DFT results

Compound; Symmetry; System; Method; Remark; Result; observed
ordered Mo0.25W0.75Te2; Imm2; (010) in-plane biaxial strain of -2%; LDA; -; computed smallest direct gap 0.924 eV; -
Pb3SSe2; P-3m1; biaxially strained by +1.5% in the (0001) plane, cell otherwise fixed; PBEsol0; -; computed smallest direct gap 1.300 eV; -
ordered Hf0.2Ti0.8C; R-3m; -; PBEsol; -; energy of formation -0.91 eV per atom; -
B4NP2As; Pmm2; -; SevenNet-l3i5 (machine-learned potential); doubtful: it relaxed to a cell whose proportions differ from the given one's by over 8%; energy of formation -0.08 eV per atom; -
CrAl; Fd-3m; (110) in-plane biaxial strain of -1.5%; PBEsol; -; "density 5.282 g/cm³; mean distance to the nearest neighbour 2.496 Å; shortest distance from Al to its first shell of neighbours 2.513 Å; longest distance from Al to its first shell of neighbours 2.541 Å; strain normal to the (110) plane 1.038 %"; -
Ba2BiTaO6; R-3; +3.6% shear deformation between [1-100] and [0001]; HSE06; -; "computed smallest direct gap 3.628 eV; energy relative to the unstrained cell 2.423 meV/atom; shear stress 1.733 GPa"; Ba2BiTaO6 (R-3): band gap 3.2 eV (film, 40 nm, optical absorption)
ErCoC; P42/mmc; +0.8% uniaxial strain along [100]; MACE-MPA-0 (machine-learned potential); -; volume 14.7 Å³ per atom; -
ScAg2SbS4; P2/m; -; PBEsol; -; volume 19.4 Å³ per atom; -
Zr2GeC MAX phase; P63/mmc; (0001) in-plane biaxial strain of +1.5%; HSE06; -; "density of states within about 0.2 eV of the Fermi level 0.295 states/eV per atom; energy relative to the unstrained cell 6.765 meV/atom; mean in-plane stress, positive in tension 4.250 GPa"; -
Pd6Si; P4/mmm; pressure: 6 GPa; WC; -; density of states within about 0.2 eV of the Fermi level 0.593 states/eV per atom; -
Nb6CuAsP; P-6; biaxially strained by +2.4% in the (0001) plane, cell otherwise fixed; vdW-DF-cx; -; density of states within about 0.2 eV of the Fermi level 0.926 states/eV per atom; -
Sb4Al3PAs6; R3m; -; r2SCAN-L; -; density of states within about 0.4 eV of the Fermi level 0.129 states/eV per atom; -
NiCo6Ge; P-6m2; (0001) in-plane biaxial strain of +1.5%; LDA; -; "density of states within about 0.2 eV of the Fermi level 1.270 states/eV per atom; spin polarisation near the Fermi level -65.12 %; largest spin moment on one atom 1.362 μB"; -
ordered Sn0.4Ge0.6Se; Immm; biaxially strained by +3% in the (001) plane, cell otherwise fixed; vdW-DF2; -; computed smallest direct gap 0.304 eV; -
Ba4Pt; Pm-3m; -; r2SCAN-L; -; density of states within about 0.2 eV of the Fermi level 0.789 states/eV per atom; -
Ga5NPAs3; P1; P1 ordered phase, 40% dissimilar pairs; HSE06; -; computed band gap 0.72 eV; -
Ca2CdH6; I4/mmm; -; WC; -; lowest optical phonon at the zone centre (negative if imaginary) -267.3 cm⁻¹; -
SrRh4P3; P4/mmm; -; BLYP; -; volume 18.1 Å³ per atom; -
TiCo4Cu; F-43m; -; PBEsol; -; "elastic constant C44 96.60 GPa; largest spin moment on one atom 1.084 μB; Poisson's ratio (Hill average) 0.315; longitudinal speed of sound in a polycrystal 6.112 km/s; transverse speed of sound in a polycrystal 3.174 km/s; elastic Debye temperature 469.2 K"; -
Fe3CoPt4; P4/mmm; -; SevenNet-l3i5 (machine-learned potential); -; lowest optical phonon at the zone centre (negative if imaginary) 45.17 cm⁻¹; -
Co2Cu7; P-31m; -; PBEsol; -; "density 9.349 g/cm³; mean distance to the nearest neighbour 2.489 Å; lattice constant a 4.312 Å; lattice constant c 6.206 Å; mean distance from the Cu site to its 12 nearest neighbours 2.505 Å"; -
Zr3PtNiZnAl3; P-6; -; PBEsol; -; volume 16.7 Å³ per atom; -
Mg2Ni2Ga3; C2/m; -; SevenNet-l3i5 (machine-learned potential); -; volume 15.5 Å³ per atom; -
Na2SrBe2F8; R-3m; +3.6% shear deformation between [11-20] and [1-100]; r2SCAN; -; "energy relative to the unstrained cell -6.053 meV/atom; shear stress 0.631 GPa"; -
Cs2MnCl5Br; I4mm; FM configuration; PBEsol+U; -; net moment 0.33 μB per atom; -
L12 Fe3Ga; -; -; MN15-L; -; "density of states within about 0.2 eV of the Fermi level 0.611 states/eV per atom; mean Fermi velocity 3.552 10⁵ m/s; spin polarisation near the Fermi level -49.13 %; largest spin moment on one atom 2.739 μB"; Fe3Ga (Fm-3m): ordered moment 2.5 μB (for Fe)
K4CuBr5; R3m; -; PET-MAD-S 1.6 (machine-learned potential); -; lowest optical phonon at the zone centre (negative if imaginary) -100.5 cm⁻¹; -
Bi4P2Se3; P-3m1; -; LDA; -; mean electron mass 0.11 electron masses; -
WSSe; P3m1; -; HSE06+D3; -; mean electron mass 0.37 electron masses; -
Fe2AgGa3; P4/mmm; -; PBEsol; -; "density 9.042 g/cm³; mean distance to the nearest neighbour 2.515 Å; lattice constant a 2.834 Å; lattice constant c 9.805 Å; mean distance from the Ga site to its first shell of neighbours 2.566 Å"; -
InVO4 (indium vanadate); Cmcm; -; HSE06; -; computed band gap 4.83 eV; -
SrZn3Ga; I4mm; -; WC; -; density of states within about 0.2 eV of the Fermi level 0.432 states/eV per atom; -